{"formula": "Co2Pt2Cu3", "sg": "I4mm", "xc": "SOGGA", "density of states N(E) averaged over approximately EF ± 0.2 eV [states/eV per atom]": 0.892, "spin polarisation near the Fermi level [%]": -60.08, "maximum spin magnetic moment on a single atom [μB]": 1.921}
{"formula": "Ba2WCuO6", "sg": "I4/mmm", "case": "+2% biaxial strain in the (001) plane", "xc": "HSE06", "calculated VBM–CBM gap [eV]": 2.72}
{"formula": "trigonal Cr2 Mo4 Ta3", "sg": "P-3m1", "case": "+2.25% uniaxial deformation along [1-100]", "xc": "vdW-DF-cx", "calculated VBM–CBM gap [eV]": 0.00}
{"formula": "Y4As3Bi", "sg": "Cmmm", "case": "on the lattice of Y4Sb3Bi", "xc": "optB86b-vdW", "calculated VBM–CBM gap [eV]": 0.00}
{"formula": "W2Ti2Se3Te5", "sg": "P3m1", "xc": "rev-vdW-DF2", "density [g/cm3]": 7.586, "average nearest-neighbor distance [Å]": 2.656, "a [Å]": 3.528, "c lattice constant [Å]": 27.18, "average distance from the Ti site to its 6 nearest neighbors [Å]": 2.669}
{"formula": "hexagonal Cd1 Li1 Yb1", "sg": "P-6m2", "case": "-4.5% uniaxial deformation along [11-20]", "xc": "HSE06", "remark": "4f levels left out", "calculated VBM–CBM gap [eV]": 0.00}
{"formula": "L12 FePt3", "sg": "Pm-3m", "case": "at 2.5 GPa", "xc": "r²SCAN", "remark": "not the ground state", "mean atomic volume [Å³ per atom]": 14.6, "measured": "FePt3 (Pm-3m) at ambient pressure: volume 14.42 Å³/atom (diffraction)"}
{"formula": "monoclinic Pt2 S1 Se5 V1", "sg": "Cm", "xc": "optB88-vdW", "magnetization M [Bohr magnetons per atom]": 0.12}
{"formula": "triclinic Ag4 In4 S3 Se5", "sg": "P1", "case": "(001) in-plane biaxial strain of +1%", "xc": "HSE06", "maximum first-shell bond length around sulfur [Å]": 2.610, "strain perpendicular to the (001) plane [%]": -1.069}
{"formula": "Mg2InO4", "sg": "I4/mmm", "xc": "optPBE-vdW", "mean atomic volume [Å³ per atom]": 13.4}
{"formula": "tetragonal Li1 Pt2 Ta1", "sg": "P4/mmm", "xc": "HSE06", "remark": "doubtful: it includes the strain energy of another functional's geometry", "formation energy [eV atom⁻¹]": -0.74}
{"formula": "rhombohedral Bi1 P1 S6 Sn1", "sg": "R3", "case": "(0001) in-plane biaxial strain of -1.5%", "xc": "r2SCAN+D3(BJ)", "a [Å]": 6.158, "c lattice constant [Å]": 17.75, "density [g/cm3]": 4.710, "average nearest-neighbor distance [Å]": 2.339, "shortest S–X distance (X in the first shell) [Å]": 2.229, "maximum first-shell bond length around sulfur [Å]": 2.274}
{"formula": "rhombohedral Ga4 Ni1 Pt2 Y1", "sg": "R-3m", "xc": "r2SCAN+rVV10", "density of states N(E) averaged over approximately EF ± 0.2 eV [states/eV per atom]": 0.399}
{"formula": "cubic molybdenum dioxide", "sg": "Pa-3", "case": "cell parameters taken from RuO2", "xc": "SCAN+rVV10", "magnetization M [Bohr magnetons per atom]": 0.66}
{"formula": "cubic Fe1 In4 Mn4 Ni4 Ru3", "sg": "P-43m", "xc": "BEEF-vdW", "density of states N(E) averaged over approximately EF ± 0.4 eV [states/eV per atom]": 0.877, "spin polarisation near the Fermi level [%]": 14.43, "maximum spin magnetic moment on a single atom [μB]": 3.369}
{"formula": "monoclinic B3 In1 P4", "sg": "Cm", "xc": "WC", "remark": "doubtful: it includes the strain energy of another functional's geometry", "formation energy [eV atom⁻¹]": 0.12}
{"formula": "BaGe4O9", "sg": "P321", "case": "+1.6% biaxial strain in the (11-20) plane", "xc": "rigid-ion Morse (force field)", "mean atomic volume [Å³ per atom]": 14.3, "measured": "unstrained BaGe4O9 (P3): volume 13.17 Å³/atom (diffraction)"}
{"formula": "tetragonal bismuth sodium titanate", "sg": "P4mm", "xc": "r²SCAN", "speed of sound (shear waves, polycrystal) [km/s]": 2.490, "Debye temperature from elastic constants [K]": 355.3}
{"formula": "Cd2SSe", "sg": "P3m1", "case": "+1.12% shear strain between [11-20] and [1-100]", "xc": "PET-OMAD-S (machine-learned potential)", "strain energy per atom [meV atom⁻¹]": 0.156, "stress in shear [GPa]": 0.166}
{"formula": "rhombohedral Hg4 Pb1 Te5", "sg": "R-3m", "xc": "HSE06", "remark": "doubtful: it includes the strain energy of another functional's geometry", "formation energy [eV atom⁻¹]": -0.13}
{"formula": "InAl3N2P2", "sg": "Cmm2", "xc": "PBEsol", "589 nm reflectivity [%]": 26.38, "refractive index at 589 nm": 3.049, "optical extinction coefficient at a wavelength of 589 nm": 0.413, "refractive index at 193 nm": 2.220, "optical extinction coefficient at a wavelength of 193 nm": 2.319}
{"formula": "tetragonal Co3 Pd2 Si5", "sg": "P4/mmm", "xc": "r²SCAN", "density of states N(E) averaged over approximately EF ± 0.2 eV [states/eV per atom]": 0.698, "polycrystalline shear modulus in the Voigt-Reuss-Hill approximation [GPa]": 29.44, "Young's modulus E in the Hill approximation [GPa]": 84.25, "elastic tensor component C11 [GPa]": 244.6, "elastic tensor component C12 [GPa]": 186.8, "elastic tensor component C13 [GPa]": 178.5}
{"formula": "monoclinic C2H4Sb4", "sg": "P2_1/c", "xc": "optB88-vdW", "calculated VBM–CBM gap [eV]": 0.00}
{"formula": "Sb3NbO7", "sg": "C2221", "xc": "r²SCAN", "calculated minimum direct band gap [eV]": 1.529}
{"formula": "hexagonal Mo1 Se6 W2", "sg": "P-6m2", "case": "at 1.5 gigapascals", "xc": "DD-RSH-CAM", "calculated VBM–CBM gap [eV]": 1.38}
{"formula": "tetragonal Al2 B1 In2 N5", "sg": "I-4m2", "xc": "r²SCAN", "remark": "doubtful", "hole eff. mass (directional harmonic avg.) [m₀]": 0.504}
{"formula": "monoclinic Co2 Ni2 Pt5 Ru1", "sg": "P2/m", "xc": "r²SCAN", "remark": "doubtful", "lowest q = 0 optical phonon frequency ν_opt (minus sign if imaginary) [1/cm]": 56.18}
{"formula": "monoclinic Ti4 W1", "sg": "C2/m", "xc": "RPA@r2SCAN", "formation energy [eV atom⁻¹]": 0.06}
{"formula": "Pb2Mg6Se7S", "sg": "Cm", "xc": "PBEsol", "remark": "doubtful: it relaxed to a cell whose proportions differ from the given one's by over 8%", "mean atomic volume [Å³ per atom]": 22.1}
{"formula": "trigonal Co2 Ga2 Se5", "sg": "P-3m1", "case": "at 3 gigapascals", "xc": "HSE06+SOC", "calculated VBM–CBM gap [eV]": 0.00}
{"formula": "FePtCu2", "sg": "I-4m2", "xc": "EAM (force field)", "lowest q = 0 optical phonon frequency ν_opt (minus sign if imaginary) [1/cm]": 146.1}
{"formula": "cubic nickel(II) oxide", "sg": "Fm-3m", "case": "(001) in-plane biaxial strain of +1.6%", "xc": "revTPSS", "remark": "not the ground state", "magnetization M [Bohr magnetons per atom]": 0.99}